Computed values

rev-vdW-DF2 run on Ge2PtRhTi2 [P-6m2] finished: formation energy from the elements = -0.7 eV/atom
DFT (PBEsol) run on F6LiTc [Fm-3m] finished: formation energy from the elements = -2.3 eV/atom
r2SCAN-L run on CIrV2 [R3m] finished: formation energy from the elements = -0.6 eV/atom
DFT (PBEsol) run on Ag2BeHfSeTe3 [P1] finished: formation energy from the elements = -0.3 eV/atom
RPA@r2SCAN run on RbICl2 [R-3m] finished: formation energy from the elements = -1.3 eV/atom [expt.: RbICl2 (Pnma): formation enthalpy -491.3 kJ/mol, or -1.273 eV/atom (powder, reaction calorimetry with aqueous silver nitrate)]
DFT (PBEsol) run on CNiV [P-62m] finished: formation energy from the elements = -0.2 eV/atom
AM05 run on Co6GaPb4Zn [P6/mmm] (remark: doubtful: it includes the strain energy of another functional's geometry) finished: formation energy from the elements = 0.3 eV/atom
DFT (PBEsol) run on BCZr2 [Amm2] finished: formation energy from the elements = -0.6 eV/atom
DFT (r2SCAN) run on Cl6RbSrTl [P312] finished: formation energy from the elements = -1.8 eV/atom
vdW-DF3-opt2 run on AuCdCuGeS3Te [P1] (remark: doubtful: it includes the strain energy of another functional's geometry) finished: formation energy from the elements = -0.3 eV/atom
DFT (r2SCAN) run on AuInSc2 [P4/mmm] finished: formation energy from the elements = -0.7 eV/atom
PET-OMAD-S (machine-learned potential) run on Rb2LaBiTe4 [P2/m] finished: formation energy from the elements = -0.9 eV/atom
LAK run on MoWGe2Si2 [Cmmm] finished: formation energy from the elements = -0.1 eV/atom
SevenNet-0 (machine-learned potential) run on Ta2W3Zr [P4/mmm] finished: formation energy from the elements = 0.0 eV/atom
RPA@r2SCAN run on B2PSb [Pmc21] finished: formation energy from the elements = 0.0 eV/atom
r2SCAN+SOC run on AlMoTi3W [I4/mmm] finished: formation energy from the elements = -0.2 eV/atom
hybrid DFT (HSE06) run on Au3Cu2Zr3 [P-62m] finished: formation energy from the elements = -0.4 eV/atom
MACE-MPA-0 (machine-learned potential) run on LuSSb [I4/mmm] finished: formation energy from the elements = -1.2 eV/atom
DFT (r2SCAN) run on HgMg5S2Se2Te2 [P1] finished: formation energy from the elements = -1.2 eV/atom
hybrid DFT (HSE06) run on C6Nb5W [P-6m2] finished: formation energy from the elements = -0.2 eV/atom
DFT-LDA run on silver tungsten sulfide [I-42m] finished: formation energy from the elements = -0.4 eV/atom
DFT (PBEsol) run on As4BeSiSnZn [I-4] finished: formation energy from the elements = -0.1 eV/atom
hybrid DFT (HSE06) run on HfNY [P-6m2] finished: formation energy from the elements = -1.1 eV/atom
MACE-MPA-0 (machine-learned potential) run on BHf3N [R3m] finished: formation energy from the elements = -0.9 eV/atom
hybrid DFT (HSE06) run on B2C2Cd [Pnnm] (remark: doubtful: it includes the strain energy of another functional's geometry) finished: formation energy from the elements = 0.3 eV/atom
r2SCAN+rVV10 run on Ge6Ta2W [C222] finished: formation energy from the elements = -0.1 eV/atom
DFT (r2SCAN) run on LiTlSSe [I212121] finished: formation energy from the elements = -0.8 eV/atom
RPA@r2SCAN run on CdSn [Pm-3m] finished: formation energy from the elements = 0.1 eV/atom
PET-MAD-S 1.6+D3(BJ) (machine-learned potential) run on AuPS2 [Cm] finished: formation energy from the elements = -0.2 eV/atom
hybrid DFT (HSE06) run on indium niobate [Cmmm] finished: formation energy from the elements = -2.3 eV/atom
PET-OMat-S (machine-learned potential) run on MgScIrSi [F-43m] finished: formation energy from the elements = -0.6 eV/atom
AM05 run on V2SiSb3 [P-4m2] (remark: doubtful: it includes the strain energy of another functional's geometry) finished: formation energy from the elements = -0.1 eV/atom